Crystal & Space group & System & Functional & Result & expt. \\
\hline
tetragonal germanium(IV) oxide & - & - & PBE & volume 9.8 Å³/atom & volume 9.26 Å³/atom (diffraction) \\
W$_3$MoO$_{12}$ & Pmm2, No. 25 & +0.8% strain applied along the [010] axis & PBE & lattice constant a 5.327 Å; lattice constant b 10.79 Å; lattice constant c 4.010 Å; density 6.049 g/cm³; mean distance to the nearest neighbour 1.833 Å; shortest distance from O to its first shell of neighbours 1.718 Å & - \\